Calculated properties

With Boltzmann equation in r²SCAN, we obtain for Ca$_5$ZnO$_6$ (C2/m, monoclinic) a mean width of the phonons, as a share of their frequency, at 300 K by the Boltzmann equation in r2SCAN of 22.36 %.
Calculations on tetraarsenic pentasulfide (P2$_1$, monoclinic) with r²SCAN+rVV10 yield a shear modulus of 7 GPa and a Young's modulus of 16 GPa.
Calculations on titanium diphosphide (Pnma, orthorhombic) with r2SCAN yield a density of 4.28 g/cm³, a cohesive energy of 4.70 eV/atom and a states at Fermi level of 0.20 per eV per atom. Experimentally, TiP2 (phase not stated) has a density of 4.272 g/cm³ (X-ray).
With PBEsol, we obtain for a (11$\bar{2}$0)-oriented surface of ZnAlPS (R3m, rhombohedral) a surface energy of 0.8 J/m².
With r²SCAN+U, we obtain for BaCr2(P2O7)2 (P-1) a bulk modulus of 63 GPa.
Calculations on NaLiZn3O4 (Cm) with r2SCAN yield an energy of formation of -1.7 eV per atom.
Calculations on Nb$_3$MoTe$_8$ (Pm, monoclinic) with optB86b-vdW yield a net moment of 0.0 μB per atom.
Calculations on LiCaN (Pnma) with r2SCAN yield a theoretical band gap of 1.9 eV.
Calculations on 1T-zirconium disulfide (temperature: 600, bands: hse06, carriers: holes, doping: 19) with strained cells' levels (r²SCAN, without spin-orbit coupling) yield a holes' deformation potential of 2.4 eV.
With Boltzmann equation in r²SCAN, with Ca's mass set to 24.3, we obtain for Ca2SnS4 (Pnma) (temperature: 300, mass of: Ca, mass: 24.3) a share of the lattice thermal conductivity that is tunnelling between modes at 300 K by the Boltzmann equation in r2SCAN, with one element's mass changed of 5.61 %, a share of the heat-carrying phonons' scattering that is by four-phonon collisions at 300 K by the Boltzmann equation in r2SCAN, with one element's mass changed of 7.4 %, a free path beyond which half of the heat is carried at 300 K by the Boltzmann equation in r2SCAN, with one element's mass changed of 77.8 nm, a lattice thermal conductivity along a at 300 K by the Boltzmann equation in r2SCAN, with one element's mass changed of 3.06 W/(m K), a lattice thermal conductivity along b at 300 K by the Boltzmann equation in r2SCAN, with one element's mass changed of 4.12 W/(m K) and a lattice thermal conductivity along c at 300 K by the Boltzmann equation in r2SCAN, with one element's mass changed of 4.76 W/(m K).
With r2SCAN, we obtain for BaCaGa$_4$O$_8$ (P$\bar{3}$1m, trigonal) a volume of 14 Å³ per atom. Measurements on BaCaGa4O8 (Imm2) find a volume of 14.01 Å³/atom (293 K, diffraction).
With r²SCAN+rVV10, for the best-conducting or the mean polarisation, we obtain for SnSb$_3$ (R$\bar{3}$m, rhombohedral) (remark: above a zero of ε1 at 0.29 eV that is too damped to count) an energy of the lowest plasmon for the best-conducting or the mean polarisation of 15.00 eV.